{"compound": "Ga2AsBi", "space_group": "R3m", "method": "OFR2", "density of states within about 0.2 eV of the Fermi level [states/eV per atom]": 0.084}
{"compound": "MgSiS₃", "space_group": "R-3, #148", "method": "r2SCAN+D3(BJ)", "remark": "without LO-TO splitting", "top optical phonon [cm-1]": 469}
{"compound": "SrIrAs", "space_group": "P63/mmc", "method": "LDA", "energy of formation [eV/atom]": -0.67}
{"compound": "trigonal AgC₂N₃", "method": "HISS", "calculated band gap [eV]": 5.08}
{"compound": "BaSr3Br4I4", "space_group": "I4mm", "method": "TASK", "calculated band gap [eV]": 5.59}
{"compound": "Ta₃Sn", "space_group": "Cmcm, #63", "method": "LDA", "density of states within about 0.2 eV of the Fermi level [states/eV per atom]": 0.870}
{"compound": "Ca₄PAsI₂", "space_group": "P2/m, #10", "method": "N12", "remark": "doubtful: it includes the strain energy of another functional's geometry", "energy of formation [eV/atom]": -1.26}
{"compound": "Cd₂Zn₃Se₃Te₂", "space_group": "R3m, #160", "system": "-0.5% biaxial strain in the (11-20) plane", "method": "PBEsol", "lowest optical phonon at the zone centre (negative if imaginary) [cm⁻¹]": 24.33}
{"compound": "CaGa₂S₄", "space_group": "Cccm, #66", "method": "r2SCAN", "mean electronic relative permittivity": 5.165, "long-wavelength refractive index (mean over directions)": 2.273}
{"compound": "K₂PoI₆", "space_group": "I4/m, #87", "method": "vdW-DF", "volume [Å³/atom]": 48.2}
{"compound": "RuPtAgAl3", "space_group": "Amm2", "method": "HISS+SOC", "volume [Å³/atom]": 14.6}
{"compound": "Cs2KGaF6", "space_group": "Fm-3m", "system": "on the lattice of Rb2KGaF6", "method": "HSE06", "calculated band gap [eV]": 8.89}
{"compound": "Cd2Pb2SeS3", "space_group": "C2", "method": "PET-MAD-S 1.6 (machine-learned potential)", "lowest optical phonon at the zone centre (negative if imaginary) [cm⁻¹]": 17.97}
{"compound": "CrRh₄", "space_group": "I4/m, #87", "method": "PBEsol", "calculated band gap [eV]": 0.00}
{"compound": "TiAlAg₂", "space_group": "Cmcm, #63", "method": "HSE06", "volume [Å³/atom]": 16.7}
{"compound": "HfNbAg", "space_group": "P4/nmm, #129", "method": "MACE-MPA-0 (machine-learned potential)", "remark": "without LO-TO splitting", "top optical phonon [cm-1]": 186}
{"compound": "Fr₂RbK₃H₆", "space_group": "Cm, #8", "method": "PBEsol", "shear modulus (Hill average) [GPa]": 9.10, "Young's modulus (Hill average) [GPa]": 21.90, "highest zone-centre vibration of the computed cell [cm⁻¹]": 745.8, "energy of mixing from FrK2H3 and FrRb2H3 in the P-3m1 structure [meV/atom]": 1.527, "Poisson's ratio (Hill average)": 0.203, "longitudinal speed of sound in a polycrystal [km/s]": 2.644}
{"compound": "ScZrAg₄Ga₂", "space_group": "P-6m2, #187", "method": "HSEsol", "density of states within about 0.2 eV of the Fermi level [states/eV per atom]": 0.232}
{"compound": "Ge2SnN4", "space_group": "R3m", "method": "HSE06", "calculated band gap [eV]": 2.30}
{"compound": "SrAg₂O₂", "space_group": "P-3m1, #164", "method": "PBEsol", "energy of formation [eV/atom]": -1.04}
{"compound": "Ge₄S₇O", "space_group": "Cm, #8", "method": "r2SCAN+rVV10", "calculated band gap [eV]": 0.70}
{"compound": "TaIrGe", "space_group": "P-62m, #189", "method": "PBEsol", "density of states within about 0.2 eV of the Fermi level [states/eV per atom]": 0.808, "shear modulus (Hill average) [GPa]": 86.96, "Young's modulus (Hill average) [GPa]": 234.1, "elastic constant C11 [GPa]": 373.7, "elastic constant C12 [GPa]": 196.0, "elastic constant C13 [GPa]": 205.2}
{"compound": "FeCoNi", "space_group": "I4mm, #107", "method": "PBEsol", "lowest optical phonon at the zone centre (negative if imaginary) [cm⁻¹]": 166.7}
{"compound": "ZrCuSn", "space_group": "P6₃mc, #186", "system": "+1.5% biaxial strain in the (0001) plane, other dimensions held", "method": "r2SCAN", "remark": "without LO-TO splitting", "top optical phonon [cm-1]": 194}
{"compound": "A15 V3Si", "space_group": "Pm-3n", "system": "+0.8% uniaxial strain along [111]", "method": "PBEsol", "volume [Å³/atom]": 12.6, "experiment": "unstrained V3Si (Pm-3n): volume 13.03 Å³/atom (diffraction)"}
{"compound": "MgAg₂GeS₄", "space_group": "P-42m, #111", "method": "PBEsol", "remark": "doubtful", "static permittivity": 9.6}
{"compound": "KSnAs", "space_group": "P3m1, #156", "method": "r2SCAN", "energy of formation [eV/atom]": -0.49}
{"compound": "WTa₂S₂Se₄", "space_group": "Cm, #8", "method": "r2SCAN", "remark": "doubtful: the gap is so narrow that the bands may be crossed or inverted", "calculated smallest direct gap [eV]": 0.323}
{"compound": "orthorhombic GeS", "space_group": "Pnma", "system": "+0.8% uniaxial strain along [001]", "method": "LDA", "remark": "doubtful: it relaxed to a cell whose proportions differ from the given one's by over 8%", "volume [Å³/atom]": 19.2, "experiment": "unstrained GeS (Pnma): volume 20.54 Å³/atom (diffraction)"}
{"compound": "BeZnSe₂", "space_group": "P-4m2, #115", "system": "-1% uniaxial strain along [001]", "method": "B1WC", "calculated smallest direct gap [eV]": 3.396}
{"compound": "La2HfN", "space_group": "Immm", "method": "WC", "remark": "doubtful: it includes the strain energy of another functional's geometry", "energy of formation [eV/atom]": -0.82}
{"compound": "AlSn₃Cu₂", "space_group": "Fmm2, #42", "system": "-3.6% uniaxial strain along [010]", "method": "r2SCAN", "lowest optical phonon at the zone centre (negative if imaginary) [cm⁻¹]": 69.30}